Calculated properties

With HSE06, we obtain for TiMo8(100) surface in C2/m (film 12.0 angstroms in thickness) a calculated bandgap energy of 0.00 eV.
With HSE06, we obtain for MnRh2Ga(110) surface in Fm-3m (film 8.4 angstroms in thickness) a calculated bandgap energy of 0.00 eV.
With PBEsol, we obtain for YAlC(110) surface in Cmcm (film 16.2 angstroms in thickness) a calculated bandgap energy of 0.00 eV.
Calculations on a (100) film of CaScTaIr2 (about 9 Å thick) with PBEsol yield a calculated bandgap energy of 0.00 eV.
With HSE06, we obtain for Pd2Au2AgCu2 in C2/m a calculated bandgap energy of 0.00 eV.
With HSE06, we obtain for Ta7W in P-4m2 a calculated bandgap energy of 0.00 eV.
With HSE12s, we obtain for a (001) film of Mo (about 8 Å thick) a calculated bandgap energy of 0.00 eV.
With PBEsol, we obtain for LaY3S6(010) surface in P21/m (film 4.0 angstroms in thickness) a calculated bandgap energy of 2.53 eV.
Calculations on the (001) surface of Ir5Rh4 in I4/mmm (3.8 Å film) with PBEsol+DMFT yield a calculated bandgap energy of 0.00 eV.
With HSE06, we obtain for MoIr(110) surface in P4/mmm (film 5.8 angstroms in thickness) a calculated bandgap energy of 0.00 eV. When bulk MoIr (Pmma) is measured, the band gap is 0 eV (a metal, no gap).
Calculations on CaMg5As4(11-20) surface in P-3m1 (film 6.4 angstroms in thickness) with HSE06 yield a calculated bandgap energy of 1.26 eV.
With HSE06, we obtain for LaYRuPd(110) surface in F-43m (film 7.4 angstroms in thickness) a calculated bandgap energy of 0.00 eV.
Calculations on the (11-20) surface of TiWN2 in P3m1 (6.1 Å film) with HSEsol yield a calculated bandgap energy of 0.00 eV.
Calculations on Cu2TeSe3(010) surface in Cc (film 17.1 angstroms in thickness) with HSE12 yield a calculated bandgap energy of 1.09 eV.
Calculations on MgNb2Ir2 in P4/mbm with PBEsol+DMFT yield a calculated bandgap energy of 0.00 eV.
With PBEsol, we obtain for HfTiSi(10-10) surface in P-62m (film 12.0 angstroms in thickness) a calculated bandgap energy of 0.00 eV.
With PBEsol, we obtain for a slab cut parallel to the (101) plane of Pt4Au (roughly 10 Å in thickness, corresponding to a {531} face of the cubic parent) a calculated bandgap energy of 0.00 eV.
With HSE06, we obtain for Ra2YMoO6 in Fm-3m a calculated bandgap energy of 0.00 eV.
With MS-PBEl, we obtain for rock-salt neptunium monosulfide a calculated bandgap energy of 0.00 eV.
With HISS+SOC, we obtain for Sr2VN3(001) surface in C2/c (film 18.3 angstroms in thickness) a calculated bandgap energy of 3.13 eV.
With HSE12, we obtain for UPdIn in P-62m a calculated bandgap energy of 0.00 eV. In the lab, it shows a band gap of 0 eV (a metal, no gap).
With r²SCAN, we obtain for MnGaSn(001) surface in I4/mmm (film 12.2 angstroms in thickness) a calculated bandgap energy of 0.00 eV.
With evGW0@PBEsol, we obtain for strontium trisulfide in P-421m a calculated bandgap energy of 2.89 eV.
Calculations on SrCaGe(100) surface in P4/nmm (film 12.2 angstroms in thickness) with HSE06 yield a calculated bandgap energy of 0.37 eV.
With HSE06, we obtain for Ag8P in I4/mmm a calculated bandgap energy of 0.00 eV.
Calculations on a slab cut parallel to the (110) plane of Cs2Ga2As2O (thickness: approx. 8 Å, indexing: ordered cell, substitution: K for outermost Cs) with HSE06 yield a calculated bandgap energy of 1.87 eV.
With HSE12s+SOC, we obtain for CaCuO2 in Cmmm a calculated bandgap energy of 0.00 eV. Experimentally, CaCuO2 (P4/mmm) has a band gap of 1.5 eV.
With HSE06, we obtain for the (11-20) surface of MgHgI2 in R-3m (10.2 Å film) a calculated bandgap energy of 3.38 eV.
With HSE12s, we obtain for Zr4CoAg(110) surface in P4/mmm (film 9.0 angstroms in thickness) a calculated bandgap energy of 0.00 eV.
With HSE06, we obtain for Sr2YSbO6(11-20) surface in R-3 (film 11.7 angstroms in thickness) a calculated bandgap energy of 4.09 eV.
Calculations on the (101) surface of Ag3Cu2 in P4/nmm (5.6 Å film) with HSE06 yield a calculated bandgap energy of 0.00 eV.
Calculations on V8N(100) surface in P42/mnm (film 4.3 angstroms in thickness) with r²SCAN yield a calculated bandgap energy of 0.00 eV.